Crystal, Symmetry, Functional, V/N [Å^3/atom], experimental value
KNO2 (potassium nitrite), Cm, DFT (LDA), 16.7, volume 18.41 Å³/atom (diffraction)
BaRu2P2, Fmmm, MACE-MPA-0 (machine-learned potential), 20.3, -
Ta3W2Ru, P4/mmm, SevenNet-l3i5 (machine-learned potential), 16.7, -
Na2ZnSnSe4, I-42m, DFT-PBEsol, 28.2, -
NbCuZn2, P4/mmm, PET-OMAD-S (machine-learned potential), 13.9, -
Hf3ZrC, Pm-3m, DFT-HSE06, 19.2, -
CsVCl6, R-3, DFT-r2SCAN, 28.1, -
BaAuAs, P-6m2, DFT-r2SCAN, 27.6, -